Q: What does DFT (r2SCAN) give for a (11-20)-oriented zinc silicon nitride surface (#156) (9.1 Å film)?
A: The theoretical energy band gap is 1.40 eV.

Task: estimate the HSE03 result for wurtzite mercury telluride.
Answer: theoretical energy band gap 0.00 eV
As measured, HgTe (F-43m) has a band gap of 0.0 eV (300 K).

Task: estimate the DFT (r2SCAN) result for a 2D form of vanadium(III) oxychloride (#59) (2 layers) (remark: doubtful: the gap is so narrow that the bands may be crossed or inverted).
Answer: theoretical energy band gap 0.13 eV
Measurements on bulk VOCl (Pmmn) find a band gap of 2.1 eV.

Task: estimate the HSE06@PBE result for the (010) surface of cotunnite (lead chloride) (6.7 Å film).
Answer: theoretical energy band gap 3.73 eV
In experiments on PbCl2 (Pnma), the band gap is 4.86 eV (probably a direct gap, at an unstated temperature, from optical spectra, on microcrystals embedded in NaCl).

Q: What does HSE06@PBE give for a 2D form of Sn2PbCdCl8?
A: The theoretical energy band gap is 3.64 eV.

Q: What does DFT-PBEsol give for a (0001)-oriented α-quartz silica surface (#154) (16.3 Å film)?
A: The theoretical energy band gap is 3.81 eV.
Measurements on bulk SiO2 (quartz, P3121) find a band gap of 9.0 eV (approximate).

Task: estimate the HSE06@PBE result for a (10-10)-oriented 2H-aluminum phosphide surface (16.7 Å film).
Answer: theoretical energy band gap 2.57 eV
In experiments on bulk AlP (phase not stated), the band gap is 2.45 eV (approximate).

Task: estimate the PBE+D3(BJ) result for a sheet of tolbachite (CuCl2) (C2/m) (4 layers) (remark: doubtful: the gap is so narrow that the bands may be crossed or inverted).
Answer: theoretical energy band gap 0.11 eV

Q: What does HSE06@PBE give for a (11-20)-oriented HgK4P2 surface (#166) (11.2 Å film)?
A: The theoretical energy band gap is 1.22 eV.

Q: What does HSEsol give for a (0001)-oriented PbMgLi2 surface (#194) (13.0 Å film)?
A: The theoretical energy band gap is 0.00 eV.

Q: What does DFT (LDA) give for a (11-20)-oriented SnMgCS surface (#160) (3.8 Å film)?
A: The theoretical energy band gap is 0.90 eV.

Q: What does HSE06@PBE give for In2ZnTe2Se2 (#42) (remark: doubtful: the step to a band edge, which was taken from another method's bands, may not hold here)?
A: The theoretical energy band gap is 1.10 eV.